- SrGa2P2 (P63/mmc, hexagonal): r2SCAN meta-GGA calculated electronic band gap 0.37 eV
- Hf2ZrCu (P4/mmm): DFT-LDA calculated electronic band gap 0.00 eV
- BeZnTe2 (P-4m2): evGW@r2SCAN calculated electronic band gap 2.77 eV
- Ba2GaBiO6 (Fm-3m, cubic): HSE06 hybrid DFT calculated electronic band gap 0.58 eV
- CdInAsS (R3m, rhombohedral): HSE06 hybrid DFT calculated electronic band gap 0.66 eV
- chalcopyrite BeSiN2 (I-42d): GW (G0W0 from r2SCAN) calculated electronic band gap 5.36 eV
- IrPt2 (P-3m1, trigonal): DFT (PBEsol) calculated electronic band gap 0.00 eV
- In5B2AsSb6 (R3m, rhombohedral): HSE06 hybrid DFT calculated electronic band gap 0.00 eV
- rhombohedral perovskite lanthanum aluminate: TPSSh calculated electronic band gap 4.88 eV; vs expt.: band gap 5.6 eV (single crystal, optical measurement)
- selenium dioxide (P212121, orthorhombic): B1WC calculated electronic band gap 4.67 eV
- Au2SnInSb (P3m1): rVV10 calculated electronic band gap 0.00 eV
- MgHfBi (P4/nmm, tetragonal): vdW-DF2 calculated electronic band gap 0.00 eV
- PbTiF6 (Fm-3m, cubic), lattice fixed to that of CaTiF6: HSE06 hybrid DFT calculated electronic band gap 4.46 eV
- ordered Zn0.4Cd0.6S0.6Te0.4 (C2, monoclinic): HSE06 hybrid DFT calculated electronic band gap 1.87 eV
- BaMg2PAs (P3m1, trigonal): HSE06 hybrid DFT calculated electronic band gap 1.71 eV
- CdGa4P4Se (R3m, rhombohedral), -0.5% uniaxial deformation along [0001]: optB88-vdW calculated electronic band gap 1.12 eV
- Ba2LuPO6 (Fm-3m, cubic): r2SCAN0 calculated electronic band gap 7.51 eV
- NbW2S4Te2 (Cm), at 4.5 GPa: HISS calculated electronic band gap 0.00 eV
- Ba4PBiO (I4mm, tetragonal): DFT (PBEsol) calculated electronic band gap 0.47 eV
- CSi11 (Pmm2): HSE06 hybrid DFT calculated electronic band gap 0.34 eV
- Ca4SbCl5 (Immm, orthorhombic): evGW@r2SCAN calculated electronic band gap 3.54 eV
- Ti2AgPdGa2 (P-6m2, hexagonal), at 12 GPa: HSEsol calculated electronic band gap 0.00 eV
- ordered Hg0.25Zn0.5Cd0.25S0.25Se0.75 (Cm, monoclinic): TASK calculated electronic band gap 1.56 eV
- ordered Mg0.4Hg0.2Zn0.4S (R3m, rhombohedral): r2SCAN meta-GGA calculated electronic band gap 1.54 eV
- Ti4N (Pm-3m, cubic): MVS calculated electronic band gap 0.00 eV
- CdAs2 (I4122): B1WC calculated electronic band gap 0.99 eV; vs expt.: band gap 1.0 eV (approximate value, crystalline)
- Ca3PbO5 (P-43m): HSE06 hybrid DFT calculated electronic band gap 1.64 eV
- Ga5Al3Sb4As4 (Amm2), -1.5% uniaxial strain along [100]: B1WC calculated electronic band gap 0.90 eV
- BaZrAs2O8 (C2/m), on the lattice of BaTiAs2O8: evGW@r2SCAN calculated electronic band gap 7.57 eV
- Sn7Se2Te5 (C2/m, monoclinic): HSE06 hybrid DFT calculated electronic band gap 0.00 eV
- CoNiCuAl3 (P3m1), +1.6% biaxial strain in the (11-20) plane: HSE06 hybrid DFT calculated electronic band gap 0.00 eV
- ZrTaMo2 (Fm-3m), on the lattice of ZrTaNb2: HSE06 hybrid DFT calculated electronic band gap 0.00 eV